According to HSE06+D3, CO2 (Pa-3) (at 4 GPa) has a cell volume per atom of 11.9 Å^3/atom. Experiment gives CO2 (Pa-3) at ambient pressure a volume of 14.82 Å³/atom (150 K, diffraction). According to SCAN, trigonal TiMo$_2$SiC$_4$ (P3m1, no. 156) has a cell volume per atom of 12.2 Å^3/atom. According to rev-vdW-DF2, gamma-SeO$_2$ has a cell volume per atom of 14.2 Å^3/atom. Measurements on SeO2 (P42/mbc) find a volume of 14.75 Å³/atom (286 K, diffraction). At the r²SCAN level, cubic Fe$_4$ReV (F-43m, no. 216) (remark: doubtful) shows a cell volume per atom of 12.5 Å^3/atom. At the r²SCAN level, tetragonal Au$_3$Nb$_2$ (I4/mmm, no. 139) shows a cell volume per atom of 17.4 Å^3/atom. At the PBEsol level, La2Au6Tl (P-3m1) shows a cell volume per atom of 22.2 Å^3/atom. According to r²SCAN, Co3CuAl3 (R3m) (+3% uniaxial strain along [0001]) (remark: doubtful) has a cell volume per atom of 12.7 Å^3/atom. At the HSE06 level, orthorhombic Rb$_3$CsP$_2$Br$_{10}$ (Pmm2, no. 25) shows a cell volume per atom of 37.9 Å^3/atom. According to LDA, cubic Mn$_2$Sc (Fd-3m, no. 227) (remark: doubtful) has a cell volume per atom of 13.0 Å^3/atom. At the HSE06 level, tetragonal SnPb$_2$O$_4$ (I4/mmm, no. 139) (at p = 12 GPa) shows a cell volume per atom of 14.0 Å^3/atom. At the MS-PBEl level, tetragonal Al$_5$Ag$_2$Ta (I4/mmm, no. 139) shows a cell volume per atom of 16.3 Å^3/atom. According to r²SCAN, monoclinic Ga$_4$K$_3$RbH$_4$ (Pm, no. 6) has a cell volume per atom of 22.3 Å^3/atom. At the PBEsol level, tetragonal CuAgPtFe (I-4m2, no. 119) shows a cell volume per atom of 13.7 Å^3/atom. At the OFR2 level, BiTe (Fm-3m) shows a cell volume per atom of 32.7 Å^3/atom. Experiment gives it a volume of 33.85 Å³/atom (diffraction). According to AM05, YLuCu2Te4 (P2/m) has a cell volume per atom of 26.6 Å^3/atom. At the PBEsol level, TiCr2VC2 (P63/mmc) shows a cell volume per atom of 10.4 Å^3/atom. According to r²SCAN, Cr6SnP (Pm-3) has a cell volume per atom of 12.3 Å^3/atom. According to GAM, orthorhombic Hg$_3$CdTe$_4$ (Pmn2$_1$, no. 31) ((001)-plane biaxial strain: -0.75%) has a cell volume per atom of 39.0 Å^3/atom. At the OFR2 level, MgHg3Te4 (R3m) shows a cell volume per atom of 34.3 Å^3/atom. At the r²SCAN level, tetragonal NiCs$_2$H$_5$ (P4/mmm, no. 123) shows a cell volume per atom of 19.1 Å^3/atom. According to PBEsol, Mg4MnCd3S4Te4 (Cm) (+4.5% uniaxial strain along [010]) has a cell volume per atom of 28.0 Å^3/atom. According to SevenNet-l3i5 (machine-learned potential), hexagonal GaNi$_2$La (P6$_3$/mmc, no. 194) has a cell volume per atom of 18.3 Å^3/atom. At the r2SCAN+D3(BJ) level, monoclinic C$_5$H$_8$F$_4$N$_2$O (C2/c, no. 15) (at p = 1 GPa) shows a cell volume per atom of 8.2 Å^3/atom. As measured, C5H8F4N2O (C2/c) at ambient pressure has a volume of 9.04 Å³/atom (93 K, diffraction). At the PET-OMAD-S (machine-learned potential) level, zincblende GaSb (F-43m, no. 216) ((001)-plane biaxial strain: -2.4%) shows a cell volume per atom of 27.8 Å^3/atom. At the r2SCAN+D3(BJ)-ATM+SOC level, tetragonal Al$_4$Ti (I4/m, no. 87) shows a cell volume per atom of 15.7 Å^3/atom. At the r2SCAN+D3(BJ)-ATM level, rhombohedral As$_4$Te$_2$S (R-3m, no. 166) shows a cell volume per atom of 24.8 Å^3/atom. According to r²SCAN, hexagonal In$_3$Ir$_2$RuSc$_3$ (P-62m, no. 189) has a cell volume per atom of 18.7 Å^3/atom. At the r²SCAN level, monoclinic Nb$_2$SeS (Cm, no. 8) ((001)-plane biaxial strain: -1%) shows a cell volume per atom of 16.6 Å^3/atom. At the PET-OMAD-S (machine-learned potential) level, monoclinic GaLiNaSbS$_4$ (P2/m, no. 10) shows a cell volume per atom of 19.1 Å^3/atom. According to PET-OMat-S (machine-learned potential), tetragonal Pt$_5$TiP (P4/mmm, no. 123) ((001)-plane biaxial strain: +3%) has a cell volume per atom of 15.9 Å^3/atom. According to PBEsol, SmYCo (Immm) (-0.5% biaxial strain in the (100) plane) (remark: doubtful) has a cell volume per atom of 24.2 Å^3/atom. According to rev-vdW-DF2, Nb3In (P4/mmm) has a cell volume per atom of 18.8 Å^3/atom. Measurements on Nb3In (Pm-3n) find a volume of 18.64 Å³/atom (diffraction).